Computed values

At the r2SCAN level, Os3Rh (P-6m2) shows an average volume per atom of 14.0 Å³/atom. At the r2SCAN+rVV10 level, tetragonal Nd5SbTe4 (I4/m) shows an average volume per atom of 31.8 Å³/atom. At the r2SCAN level, orthorhombic Cu2HgNd2 (Cmmm) shows an average volume per atom of 22.6 Å³/atom. According to r2SCAN+U+rVV10, Al2VO5 (C2/c) has an average volume per atom of 9.1 Å³/atom. At the r2SCAN level, rhombohedral AsGaInP (R3m) shows an average volume per atom of 24.3 Å³/atom. Experiment gives SSc (Fm-3m) a volume of 17.23 Å³/atom (diffraction). According to r2SCAN+rVV10, rock-salt SSc (Fm-3m) has an average volume per atom of 17.5 Å³/atom. According to HSE06, monoclinic O6PdV2 (C2/c) has an average volume per atom of 14.2 Å³/atom. According to r2SCAN, orthorhombic Pt4Si (Pbcm) has an average volume per atom of 15.1 Å³/atom.